{"formula": "cubic Laves phase NdPt2", "xc": "optB88-vdW", "formation energy from the elements [eV per atom]": -1.09, "measured": "formation enthalpy -293.8 kJ/mol (powder, direct synthesis calorimetry)"}
{"formula": "α-Sm", "xc": "r²SCAN", "remark": "4f moments left out", "local spin moment on Sm [μ_B]": 0.22, "measured": "ordered moment 0.1 μB (rhombohedral, for Sm)"}